Na2GeSe3 in #14 by HSE06 hybrid DFT → theoretical minimum direct band gap 2.68 eV, theoretical fundamental gap including spin–orbit effects 2.64 eV; vs lab value: band gap 2.6 eV (absorption edge in optical transmission)
Rb5AuSb2 in #166 by r²SCAN+rVV10 → per-atom electron population of the occupied Sb(5p) states 4.6, normalized first moment of the occupied Sb 5p projected density of states about the VBM -0.88 eV
LiMnF5 in #59 by HSE06 hybrid DFT → theoretical minimum direct band gap 3.76 eV
CaMgMnO4F in #15 by r²SCAN+U → average manganese spin moment with its induced spin polarisation included 2 Bohr magnetons
Ti3Mn2Ir in P4/mmm by r2SCAN meta-GGA → mean net atomic charge of Ti from Bader analysis 1.29 e, mean net atomic charge of Mn from Bader analysis -1.10 e, mean net atomic charge of Ir from Bader analysis -1.66 e
FePd6Ga in #123 by r2SCAN meta-GGA → density of electronic states at εF 0.67 per eV per atom
TaWN in #129 by r2SCAN meta-GGA → single-crystal elastic constant C11 620 GPa, single-crystal elastic constant C12 224 GPa, single-crystal elastic constant C13 204 GPa, single-crystal elastic constant C33 560 GPa, single-crystal elastic constant C44 162 GPa, single-crystal elastic constant C66 263 GPa
Cs2MgSnS4 in #82 by r²SCAN+rVV10 → EFG tensor eigenvalue Vzz for S 13.7 ×10²¹ V/m², asymmetry parameter of the electric field gradient at S 0.05, absolute value of the nuclear quadrupole coupling constant of sulfur 22.9 MHz, highest S NQR frequency 11.5 MHz
Ti2NbFe in #123 by r2SCAN meta-GGA → spectral reflectance R(λ) at 450 nm 53 %, spectral reflectance R(λ) at 550 nm 56 %, spectral reflectance R(λ) at 633 nm 60 %, spectral reflectance R(λ) at 650 nm 61 %
RbYCuBr5 in #15 by r²SCAN+rVV10 → EFG tensor eigenvalue Vzz for Cu -1.05 ×10²¹ V/m², asymmetry parameter of the electric field gradient at Cu 0.12, absolute value of the nuclear quadrupole coupling constant of copper 5.58 MHz, highest Cu NQR frequency 2.80 MHz
tricopper silicide in #47 by r2SCAN meta-GGA → real relative permittivity (n² − k²) at 633 nm -12, dielectric loss factor ε″ at 633 nm wavelength 15
C6H5CuN4O2S in #14 by r²SCAN+SOC → hole-band spin splitting 0.00 meV, spin-splitting parameter α of the valence band 0.00 eV Å, spin splitting of the conduction band 0.00 meV, coefficient α of the linear-in-k spin splitting in the conduction band 0.00 eV Å